DFT results

Calculations on GeSi5 [P3m1] (at 1.5 GPa) with r2SCAN (remark: without LO-TO splitting) yield a highest optical phonon frequency at Γ of 516 cm⁻¹.
With PBEsol, we obtain for ordered AlP0.5As0.25Sb0.25 [R3m] (-1.5% biaxial strain in the (0001) plane) (remark: without LO-TO splitting) a highest optical phonon frequency at Γ of 432 cm⁻¹.
Calculations on fluorite-type nickel disilicide (-0.75% biaxial strain in the (110) plane) with r2SCAN (remark: without LO-TO splitting) yield a highest optical phonon frequency at Γ of 346 cm⁻¹.
With PBEsol, we obtain for the strontium europium copper arsenide SrEuCu2As2 [P-3m1] (on the lattice of SrCaCu2As2) (remark: without LO-TO splitting) a highest optical phonon frequency at Γ of 226 cm⁻¹.
With LDA, we obtain for 1T-titanium ditelluride [P-3m1] (remark: without LO-TO splitting) a highest optical phonon frequency at Γ of 278 cm⁻¹.
With MACE-MPA-0 (machine-learned potential), we obtain for L12 TiCo3 [Pm-3m] (remark: without LO-TO splitting) a highest optical phonon frequency at Γ of 282 cm⁻¹.
Calculations on ordered Ga0.5Al0.5P0.25Sb0.5As0.25 [C2] with PBEsol (remark: without LO-TO splitting) yield a highest optical phonon frequency at Γ of 401 cm⁻¹.
Calculations on RuAg4 intermetallic [R-3m] with PBEsol (remark: without LO-TO splitting) yield a highest optical phonon frequency at Γ of 204 cm⁻¹.
Calculations on TaMo5 intermetallic [P2/m] (-1% uniaxial strain along [100]) with CHGNet 0.3.0 (machine-learned potential) (remark: without LO-TO splitting) yield a highest optical phonon frequency at Γ of 154 cm⁻¹.
With PBEsol, we obtain for Ba2ZnTe2F2 [P-4m2] (+2.25% shear strain between [001] and [100]) (remark: without LO-TO splitting) a highest optical phonon frequency at Γ of 256 cm⁻¹.
Calculations on Ag2HgGeTe4 [I-4] with r2SCAN (remark: without LO-TO splitting) yield a highest optical phonon frequency at Γ of 208 cm⁻¹.
Calculations on the vanadium niobium silicide V4NbSi4 [I4/m] with PBEsol (remark: without LO-TO splitting) yield a highest optical phonon frequency at Γ of 476 cm⁻¹.
Calculations on HfNi3Zn4 intermetallic [I4/mmm] (on the lattice of HfTi3Zn4) with MACE-MPA-0 (machine-learned potential) (remark: without LO-TO splitting) yield a highest optical phonon frequency at Γ of 186 cm⁻¹.
With PET-OMat-S+D3(BJ) (machine-learned potential), we obtain for ordered InSbS1.5Se1.5 [R3m] (-2% biaxial strain in the (0001) plane) (remark: without LO-TO splitting) a highest optical phonon frequency at Γ of 284 cm⁻¹.
Calculations on HfAu2Ga intermetallic [P4/mmm] with HSE06 (remark: without LO-TO splitting) yield a highest optical phonon frequency at Γ of 144 cm⁻¹.
Calculations on the calcium zinc germanide CaZnGe2 [R-3m] with PBEsol (remark: without LO-TO splitting) yield a highest optical phonon frequency at Γ of 194 cm⁻¹.
Calculations on CuCd intermetallic [Pnma] (on the lattice of PdCd) with SevenNet-0 (machine-learned potential) (remark: without LO-TO splitting) yield a highest optical phonon frequency at Γ of 156 cm⁻¹.
Calculations on BaPd2Sn2 [C2/m] (+2.4% uniaxial strain along [100], other dimensions held) with PBEsol (remark: without LO-TO splitting) yield a highest optical phonon frequency at Γ of 183 cm⁻¹.
Calculations on hexagonal close-packed iridium (+1.2% biaxial strain in the (11-20) plane) with GFN1-xTB (tight binding) (remark: without LO-TO splitting) yield a highest optical phonon frequency at Γ of 92 cm⁻¹.
With GAM, we obtain for ordered In0.5Al0.25Ga0.25As0.5Sb0.5 [Pm] (+3% biaxial strain in the (001) plane) (remark: without LO-TO splitting) a highest optical phonon frequency at Γ of 286 cm⁻¹.
With PBEsol, we obtain for BaPt2Cd2 intermetallic [I4/mmm] (at 3 GPa) (remark: without LO-TO splitting) a highest optical phonon frequency at Γ of 163 cm⁻¹.
Calculations on ordered Ga0.25Al0.75Sb0.75As0.25 [Pmm2] (-0.75% biaxial strain in the (100) plane) with r2SCAN (remark: without LO-TO splitting) yield a highest optical phonon frequency at Γ of 351 cm⁻¹.
Calculations on TlSiS3 [P-31m] with rVV10 (remark: without LO-TO splitting) yield a highest optical phonon frequency at Γ of 488 cm⁻¹.
Calculations on V3Ta5 intermetallic [P4/mmm] with PET-OMat-S (machine-learned potential) (remark: without LO-TO splitting) yield a highest optical phonon frequency at Γ of 215 cm⁻¹.
With r2SCAN, we obtain for SiC [I212121] (at 10 GPa) (remark: without LO-TO splitting) a highest optical phonon frequency at Γ of 894 cm⁻¹. In experiments on SiC (3C (zinc blende), F-43m) at ambient pressure, the highest zone-centre phonon is 797.5 cm⁻¹ (292 K, FTIR reflectance).
Calculations on TiNbMoAl intermetallic [P4mm] (+3.6% shear strain between [001] and [110]) with HSE06 (remark: without LO-TO splitting) yield a highest optical phonon frequency at Γ of 324 cm⁻¹.
With MACE-MPA-0 (machine-learned potential), we obtain for Li2TlAsBr6 [R-3] (remark: without LO-TO splitting) a highest optical phonon frequency at Γ of 282 cm⁻¹.
With PBEsol, we obtain for IrCu7 intermetallic [P4/mmm] (remark: without LO-TO splitting) a highest optical phonon frequency at Γ of 254 cm⁻¹.
Calculations on the silver cadmium bismuth oxide Ag3Cd2BiO6 [C2/m] (-3% biaxial strain in the (010) plane, other dimensions held) with PBEsol (remark: without LO-TO splitting) yield a highest optical phonon frequency at Γ of 627 cm⁻¹.
With r2SCAN, we obtain for B3As2Sb [I-4m2] (+4.5% shear strain between [001] and [110]) (remark: without LO-TO splitting) a highest optical phonon frequency at Γ of 702 cm⁻¹.
With rVV10, we obtain for Pt3S2Se2Te2 [P3m1] (remark: without LO-TO splitting) a highest optical phonon frequency at Γ of 267 cm⁻¹.
With LDA, we obtain for W3Se2Te4 [P-6m2] (remark: without LO-TO splitting) a highest optical phonon frequency at Γ of 295 cm⁻¹.